{"compound": "VFeF6", "space_group": "R-3", "system": "-2% biaxial strain in the (0001) plane", "method": "DFT (PBEsol)", "remark": "without LO-TO splitting", "highest zone-center phonon [cm-1]": 556}
{"compound": "Zn", "space_group": "R-3m, rhombohedral", "method": "HSE06 hybrid DFT", "calculated band gap [eV]": 0.0, "expt.": "Zn (phase not stated): band gap 0 eV (a metal, no gap)"}
{"compound": "SnGeTe2", "space_group": "P4/mmm", "method": "RPA@r2SCAN", "remark": "doubtful: the cell and its end members may not have kept one structure", "energy of mixing from SnTe and GeTe in the Fm-3m structure [meV/atom]": 27.25}
{"compound": "C6PbSi5", "space_group": "Pmm2, orthorhombic", "method": "TASK", "calculated band gap [eV]": 1.3}
{"compound": "PtSnTa6", "space_group": "Pm-3, cubic", "method": "SevenNet-0 (machine-learned potential)", "volume [Å³/atom]": 18}
{"compound": "AgC2KN2", "space_group": "C2/m, monoclinic", "method": "DFT (PBEsol)", "volume [Å³/atom]": 24, "expt.": "AgC2KN2 (P-31c): volume 23.02 Å³/atom (diffraction)"}
{"compound": "Ta6C5", "space_group": "C2/m", "method": "optB86b-vdW", "remark": "doubtful: it includes the strain energy of another functional's geometry", "formation energy [eV/atom]": -0.7}
{"compound": "GaZr2", "space_group": "I4/mmm, tetragonal", "method": "optB86b-vdW", "formation energy [eV/atom]": -0.4, "expt.": "GaZr2 (I4/mcm): formation enthalpy -160 kJ/mol, or -0.553 eV per atom (give or take 0.022, by direct synthesis calorimetry)"}
{"compound": "Cu2In3", "space_group": "P-3m1, trigonal", "method": "HSE06 hybrid DFT", "formation energy [eV/atom]": 0.0}
{"compound": "BiNY2", "space_group": "P4/nmm, tetragonal", "method": "HSE06 hybrid DFT", "volume [Å³/atom]": 23}
{"compound": "Cu2MnSiSe2Te2", "space_group": "Fmm2", "method": "PET-OMat-S+D3(BJ) (machine-learned potential)", "shear modulus (Hill average) [GPa]": 20.60, "Young's modulus (Hill average) [GPa]": 55.66, "Poisson's ratio (Hill average)": 0.351, "longitudinal speed of sound in a polycrystal [km/s]": 4.043, "transverse speed of sound in a polycrystal [km/s]": 1.935, "elastic Debye temperature [K]": 226.1}
{"compound": "Hg3Mg2PbSe3Te3", "space_group": "Cm, monoclinic", "method": "PET-MAD-S 1.6 (machine-learned potential)", "formation energy [eV/atom]": -0.6}